Calculations on triclinic ordered In0.5Ga0.5VO4 [P-1, triclinic] (2 + 2 superlattice) with hybrid DFT (HSE06) yield a calculated band gap of 3.74 eV.
With DFT (r2SCAN), we obtain for cubic PtGaNb6 [Pm-3, cubic] a volume of 17.2 Å³ per atom.
With PET-OMat-S (machine-learned potential), we obtain for orthorhombic NiCrMo [Imma, orthorhombic] a bulk modulus of 235 GPa.
With LAK, we obtain for cubic FeMoTi6 [Pm-3, cubic] (remark: doubtful: it includes the strain energy of another functional's geometry) a formation energy of 0.28 eV per atom.
Calculations on tetragonal Ga2Pt2La [P4/nmm, tetragonal] with DFT (r2SCAN) yield a volume of 19.5 Å³ per atom.
With r2SCAN+rVV10, we obtain for hexagonal MnCsBr3 [P63/mmc, hexagonal] (remark: not the ground state) a volume of 31.8 Å³ per atom. In experiments on MnCsBr3 (P63/mmc), the volume is 32.76 Å³/atom (diffraction).
With r2SCAN+D3(BJ)-ATM, we obtain for CsHTe [P21/m] a hole mass (harmonic mean over directions) of 0.792 m_e.
With AM05, we obtain for orthorhombic In3AgSbAsSe2 [Pmm2, orthorhombic] (3 + 3 superlattice) (remark: doubtful: it includes the strain energy of another functional's geometry) a formation energy of -0.26 eV per atom.
Calculations on ZrSnS2TeSe [Pc] (2 + 2 superlattice) with DFT-PBEsol yield a volume of 25.8 Å³ per atom.
With DFT (LDA), we obtain for trigonal ordered Sc2Zr0.5Ti0.5O [P-3m1, trigonal] (2 + 2 superlattice) a density of states within about 0.4 eV of the Fermi level of 0.961 states/eV per atom.
With hybrid DFT (HSE06), we obtain for monoclinic ordered Zn0.5Cd0.5S0.5Se0.25Te0.25 [C2, monoclinic] (1 + 1 superlattice) a median energy of the optical transitions of 6.346 eV.
Calculations on monoclinic Ga3Al3N3P2As [Pm, monoclinic] (1 + 1 superlattice) with DFT (r2SCAN) yield a density of 4.237 g/cm³, a mean distance to the nearest neighbour of 2.042 Å, a lattice constant a of 6.112 Å, a lattice constant b of 3.527 Å, a lattice constant c of 8.527 Å and a β of the conventional cell of 91.20 °.
With DFT (r2SCAN), we obtain for hexagonal RuTaSi [P-6m2, hexagonal] a volume of 14.7 Å³ per atom.
With r2SCAN+D3(BJ), we obtain for a 2D sheet of InSb2Te4 (two layers, parallel, Te over Te) a lattice constant a of 4.285 Å, a mean distance to the nearest neighbour of 3.026 Å, a height between the outermost atoms of 25.87 Å and a spacing of the two layers' centres of 14.87 Å.
Calculations on Co2Pt [Pnma] with DFT (r2SCAN) yield a calculated band gap of 0.00 eV.
With PET-OMat-S (machine-learned potential), we obtain for rhombohedral Ni2IrCoHf2Si6 [R3m, rhombohedral] (1 + 1 superlattice) a volume of 15.2 Å³ per atom.
With SCAN, we obtain for rhombohedral KNbO3 [R3m] (remark: doubtful) a hole mass (harmonic mean over directions) of 1.680 m_e.
With vdW-DF-C09, we obtain for hexagonal Mn [P6/mmm, hexagonal] a density of states within about 0.4 eV of the Fermi level of 1.158 states/eV per atom.
Calculations on Ta4Mn3Fe [Pmmm] with DFT-PBEsol yield a density of 14.17 g/cm³, a mean distance to the nearest neighbour of 2.611 Å, a lattice constant a of 3.031 Å, a lattice constant b of 4.276 Å, a lattice constant c of 8.538 Å and a mean distance from Ta to its 8 nearest neighbours of 2.619 Å.
With vdW-DF-C09, we obtain for monoclinic ordered Si0.5Ge0.5SeS [P21, monoclinic] (2 + 2 superlattice) (remark: doubtful: it includes the strain energy of another functional's geometry) a formation energy of -0.46 eV per atom.
With MACE-MPA-0 (machine-learned potential), we obtain for monoclinic Y6AsPTe4 [P21/m, monoclinic] (2 + 2 superlattice) a shear modulus (Hill average) of 34.85 GPa, a Young's modulus (Hill average) of 88.62 GPa, a Poisson's ratio (Hill average) of 0.271, a longitudinal speed of sound in a polycrystal of 4.369 km/s, a transverse speed of sound in a polycrystal of 2.447 km/s and an elastic Debye temperature of 269.2 K.
Calculations on orthorhombic InAgAu4 [Cmmm, orthorhombic] with DFT (LDA) yield a calculated band gap of 0.00 eV.
With rVV10, we obtain for monoclinic NbTaS [P21/m, monoclinic] (2 + 2 superlattice) a density of states within about 0.4 eV of the Fermi level of 0.600 states/eV per atom, a shear modulus (Hill average) of 52.71 GPa, a Young's modulus (Hill average) of 130.4 GPa, a Poisson's ratio (Hill average) of 0.237, a longitudinal speed of sound in a polycrystal of 4.021 km/s and a transverse speed of sound in a polycrystal of 2.362 km/s.
With MACE-MPA-0 (machine-learned potential), we obtain for SnPbSb2O4ICl [Amm2] (1 + 1 superlattice) a bulk modulus of 32 GPa.